{"compound": "SnPt2Se6", "system": "sheet", "method": "DFT-r2SCAN", "lattice constant a [Å]": 6.478, "height between the outermost atoms [Å]": 2.807}
{"compound": "orthorhombic Cu₂GeS₂Se₂Zn (110) surface", "space_group": "#31", "system": "10.0 Å film", "method": "HSE12s", "theoretical band gap [eV]": 2.29, "lab value": "Cu2GeS2Se2Zn (alloy, I-4): band gap = 1.69 eV (film, external quantum efficiency edge)"}
{"compound": "monoclinic CaPbSe₄Sr₂", "space_group": "#10", "system": "Al dopant on a Pb site (Al_Pb), 1 in 4", "method": "optB88-vdW", "net spin moment of the cell [μB]": 0.997, "largest spin moment on one atom [μB]": 0.209}
{"compound": "tetragonal As₂KORbSc₂ (100) surface", "space_group": "#107", "system": "4.3 Å film", "method": "DFT-PBEsol", "theoretical smallest direct gap [eV]": 0.887}
{"compound": "hexagonal AuC₂Hf₄S", "space_group": "#187", "system": "N dopant on a C site (N_C), 1 in 8", "method": "r²SCAN+SOC", "density of states within about 0.4 eV of the Fermi level [states/eV per atom]": 0.401}
{"compound": "Sn4Ge3Si5", "space_group": "Pm", "system": "Bi substituting for Sn (next to 2 Si and 2 Sn), 1 in 8", "method": "DFT-PBEsol", "theoretical gap between filled and empty levels [eV]": 0.000}
{"compound": "hexagonal ordered In₀.₅Ga₀.₅S", "space_group": "#186", "system": "neutral In-on-Ga antisite (In_Ga), 32-atom cell, from the pure elements", "method": "DFT-r2SCAN", "remark": "doubtful: it includes the strain energy of another functional's geometry", "defect formation energy [eV]": 0.11}
{"compound": "orthorhombic BPt₂ (010) surface", "space_group": "#58", "system": "11.2 Å film", "method": "vdW-DF3-opt1", "work function [eV]": 5.34}
{"compound": "Ba3SrCu2As2O2", "space_group": "Pm", "method": "DFT-PBEsol", "volume [Å³ per atom]": 23.0}
{"compound": "monoclinic AlAuS₂ (010) surface", "space_group": "#13", "system": "7.1 Å film", "method": "DFT-HSE06", "ionization potential [eV]": 5.91}
{"compound": "rhombohedral AuBa₂P (112̄0) surface", "space_group": "#166", "system": "18.5 Å film", "method": "DFT-HSE06", "mean distance to the nearest neighbour [Å]": 3.190, "distance between the film's outermost nuclei [Å]": 16.26, "shortest distance between two atoms [Å]": 3.028}
{"compound": "half-Heusler NiSbSc (110) surface", "system": "8.5 Å film", "method": "DFT-HSE06", "theoretical smallest direct gap [eV]": 0.546}
{"compound": "orthorhombic Ge₄La₂Ni₃Rh", "space_group": "#21", "method": "DFT-PBEsol", "density of states within about 0.4 eV of the Fermi level [states/eV per atom]": 0.619}
{"compound": "B₂C₈CuN₈", "system": "two-dimensional crystal", "method": "DFT-HSE06", "ionization potential [eV]": 10.74}
{"compound": "monoclinic AuMg₆Pt₅", "space_group": "#10", "system": "neutral Au-on-Mg antisite (Au_Mg) (next to 2 Au, 4 Mg and 6 Pt), 24-atom cell, from the pure elements", "method": "DFT-r2SCAN", "defect formation energy [eV]": 1.29}
{"compound": "H6Cd2SeSBr6", "space_group": "P1", "method": "evGW0@PBEsol", "theoretical band gap [eV]": 4.47}
{"compound": "tetragonal Ga₄PtRh", "space_group": "#123", "system": "Zn dopant on a Ga site (Zn_Ga), 1 in 16", "method": "DFT (LDA)", "remark": "doubtful: it includes the strain energy of another functional's geometry", "substitution energy [eV]": 0.40}
{"compound": "tetragonal AlV₃W₂", "space_group": "#123", "system": "neutral vanadium-on-Al antisite, 24-atom cell, from the pure elements", "method": "DFT-PBEsol", "defect formation energy [eV]": 0.61}
{"compound": "orthorhombic AsAu₃Ba₆Sb₂", "space_group": "#71", "method": "DFT-HSE06", "theoretical band gap [eV]": 0.93}
{"compound": "trigonal Al₆OsReU₄ (101̄0) surface", "space_group": "#164", "system": "9.0 Å film", "method": "DFT-PBEsol", "density of states within about 0.2 eV of the Fermi level [states/eV per atom]": 1.552, "spin polarisation near the Fermi level [%]": 14.28, "largest spin moment on one atom [μB]": 0.951}
{"compound": "monoclinic Co₃Fe₄Ni₃", "space_group": "#6", "system": "neutral Fe vacancy defect (Vac_Fe) (next to 2 Co, 6 Fe and 4 Ni), 40-atom cell, from the pure elements", "method": "DFT-r2SCAN", "defect formation energy [eV]": 1.56}
{"compound": "NaCl-type NpTe (110) surface", "system": "8.6 Å film", "method": "DFT-r2SCAN", "density of states within about 0.2 eV of the Fermi level [states/eV per atom]": 0.720, "spin polarisation near the Fermi level [%]": 49.70, "largest spin moment on one atom [μB]": 4.363}
{"compound": "La4N2SSe2", "space_group": "C2/m", "system": "(010) surface, 6.0 Å film", "method": "DFT-HSE06", "theoretical smallest direct gap [eV]": 0.629}
{"compound": "BFeIr", "system": "thin film exposing the (100) face, about 8 Å thick (on the ordered crystal's own axes), with Mn for the outermost Fe", "method": "DFT-HSE06", "net moment [μB per atom]": 1.10}